First-principles data

Crystal & Space group & System & Theory & Remark & Result & expt. \\
\hline
MoPt3Co2 & P-6m2 & - & PET-OMat-S (machine-learned potential) & without LO-TO splitting & maximum zone-center phonon frequency (no LO-TO splitting) 237 cm⁻¹ & - \\
SnO$_2$ & Fd$\bar{3}$m, #227 & - & BLYP & - & calculated band gap 1.36 eV & SnO2 (rutile, P42/mnm): band gap 3.8 eV (powder, UV-vis-NIR diffuse reflectance) \\
AgAl$_7$ & Fm$\bar{3}$m, #225 & - & PBEsol & - & density of states within about 0.2 eV of the Fermi energy 0.305 states/eV per atom & - \\
MgCdSe$_2$ & I$\bar{4}$2d, #122 & - & SOGGA & - & mean atomic volume 26.9 A^3/atom & - \\
Zr$_4$AuCu & I422, #97 & - & HSE06 & - & calculated band gap 0.00 eV & - \\
CoPt$_2$Cu$_2$ & P$\bar{3}$m1, #164 & - & LDA & - & total magnetic moment per atom 0.42 μ_B/atom & - \\
TiZr2C2 & Immm & +3% biaxial strain in the (001) plane & r2SCAN & - & calculated band gap 0.00 eV & - \\
K$_3$Na$_2$AuO$_2$Te & P$\bar{4}$m2, #115 & +2% (001) biaxial strain, out-of-plane dimension fixed & r2SCAN & - & effective mass of electrons 1.03 m0 & - \\